trigonal Al2GaIn3N6 (P3m1), uniaxial [1-100] strain of +1.5% | PET-MAD-S 1.6+D3(BJ) (machine-learned potential) | volume 13.0 Å³ per atom
TaWMo2Si8 (Cmm2), at 3 GPa | PBE+rVV10L | volume 13.6 Å³ per atom
trigonal Al3AsSb2 (P3m1) | PBE | volume 28.0 Å³ per atom
trigonal MoTaS3Se (P3m1), (0001)-plane biaxial strain: +1% | r²SCAN+D3(BJ) | volume 19.6 Å³ per atom
monoclinic AgIn2Au3 (C2/m) | PET-OMat-S (machine-learned potential) | volume 20.1 Å³ per atom
TiO2-II (Pbcn), -2% uniaxial strain along [010] | r²SCAN | volume 10.2 Å³ per atom [measured: unstrained TiO2 (P42/mnm): volume 10.40 Å³/atom (diffraction)]
monoclinic TiZr2Pb3O9 (Pm) | PBEsol | volume 13.9 Å³ per atom
monoclinic SnAuIn3 (Cm), (001)-plane biaxial strain: +1.2% | PBEsol | volume 24.3 Å³ per atom
BaSrHfSnO6 (P42/m) | r²SCAN | volume 13.9 Å³ per atom
rhombohedral ordered CdSe0.5Te0.5 (R-3m), (0001)-plane biaxial strain: -1.2% | PET-MAD-S 1.6 (machine-learned potential) | volume 25.2 Å³ per atom
tetragonal Mn2HfSr3O9 (P4mm), (001)-plane biaxial strain: -2.25% | PBEsol | volume 11.8 Å³ per atom
orthorhombic BP (Fmm2) | LDA | volume 16.0 Å³ per atom [measured: BP (F-43m): volume 11.77 Å³/atom (diffraction)]